Computed values

NbVN₂ [P3m1, No. 156], +1% uniaxial strain parallel to [11̄00]
functional: GGA-PBE
Fermi-surface average of v_F: 2.603 10⁵ m/s
total energy per atom referenced to zero strain: 0.371 meV per atom
stress along the uniaxial loading direction (positive for tension): 1.169 GPa

TaMoCN [Cm, No. 8]
functional: rVV10
remark: doubtful: it includes the strain energy of another functional's geometry
heat of formation: -0.59 eV per atom

Ba₂TiMoS₆ [P3̄m1, No. 164]
functional: MACE-MPA-0 (machine-learned potential)
remark: without LO-TO splitting
highest Γ-point phonon frequency: 345 cm⁻¹

HgCd2STe2 [P3m1]
functional: r²SCAN
elastic stiffness coefficient c44: 12.55 GPa
ν (Hill average): 0.355
aggregate compressional wave velocity V_P: 3.213 km s⁻¹
transverse elastic wave velocity in the polycrystal: 1.522 km s⁻¹
Θ_D (elastic): 160.9 K

Sr₂TiNbO₆ [P4/mmm, No. 123], under biaxial strain of -1% in the (001) plane
functional: GGA-PBE
average volume per atom: 12.7 A^3/atom

cubic LaFeO₃ [Pm3̄m, No. 221], at p = 4 GPa
functional: revPBE
remark: doubtful
net magnetic moment μ: 0.61 Bohr magnetons per atom
measured: LaFeO3 (orthorhombic perovskite, Pnma) at ambient pressure: saturation moment per atom 0.0088 μB (single crystal, in a saturating field, weak ferromagnetic moment of canted antiferromagnet)

SnSi₆C₇ [R3m, No. 160], -0.75% uniaxial strain parallel to [0001]
functional: PBEsol+D3
average electron effective mass: 0.40 m_0

W₃S₅Se, two-dimensional (2D) nanosheet, +2.25% uniaxial strain along the shortest lattice vector
functional: GGA-PBEsol
remark: doubtful
E_vac − E_VBM: 5.52 eV

InMnO3 [P63/mmc], spins ferromagnetic
functional: HSE03
computed band-gap energy: 0.00 eV

PtCdSi [F-43m]
functional: SCAN
computed band-gap energy: 0.00 eV

Dy₂Cr₁₅Si₂ [R3̄m, No. 166]
functional: GGA-PBE
average volume per atom: 13.6 A^3/atom

perovskite-type LuRh₃B
functional: GGA-PBE
electronic DOS in a window of about ±0.2 eV centered on the Fermi energy: 0.696 states/eV per atom
direction-averaged Drude plasma frequency: 3.644 eV
orientationally averaged ρλ figure of merit: 12.25 10⁻¹⁶ Ω m²

InAlP2 [R3m], -1.2% uniaxial strain along [11-20]
functional: r²SCAN
average electron effective mass: 0.36 m_0

Ti2WMoS8 [P3m1]
functional: PBE+D3(BJ)
heat of formation: -1.12 eV per atom

orthorhombic PdSi, under biaxial strain of -0.75% in the (001) plane
functional: PET-OMat-S (machine-learned potential)
average volume per atom: 15.0 A^3/atom
measured: unstrained PdSi (Pnma): volume 14.65 Å³/atom (diffraction)

La₂YLuO₆ [Pm, No. 6], -3.6% axial strain along [010] at fixed cross-section
functional: SevenNet-0 (machine-learned potential)
total energy per atom referenced to zero strain: 12.19 meV per atom
stress along the uniaxial loading direction (positive for tension): -7.109 GPa

CoCdB₂ [Amm2, No. 38]
functional: MACE-MPA-0 (machine-learned potential)
lowest zone-center optical phonon frequency (negative if imaginary): 33.60 cm⁻¹

ZnSnO3 [R32], started as R3
functional: GGA-PBEsol
remark: doubtful
direction-averaged optical dielectric constant: 4.868
directionally averaged long-wavelength refractive index: 2.206

Ir₂B₃C [Pmn2₁, No. 31]
functional: PET-OMat-S (machine-learned potential)
average volume per atom: 10.5 A^3/atom

Cd₂HgZnS₄ [P3m1, No. 156], P3m1 chemical order, 10% hetero-pairs
functional: GGA-PBEsol
average volume per atom: 23.5 A^3/atom

TaW₅ [P2/m, No. 10]
functional: PET-MAD-S 1.6 (machine-learned potential)
heat of formation: -0.04 eV per atom

YGe₂NbO₈ [I4̄, No. 82], +1% uniaxial strain parallel to [100]
functional: SevenNet-l3i5 (machine-learned potential)
total energy per atom referenced to zero strain: 0.788 meV per atom
stress along the uniaxial loading direction (positive for tension): 2.311 GPa

HfMoN₂ [P3̄m1, No. 164]
functional: r²SCAN
Fermi-surface average of v_F: 4.076 10⁵ m/s

LiAuS₂ [Pnnm, No. 58]
functional: LDA
transverse elastic wave velocity in the polycrystal: 1.535 km s⁻¹
Θ_D (elastic): 196.7 K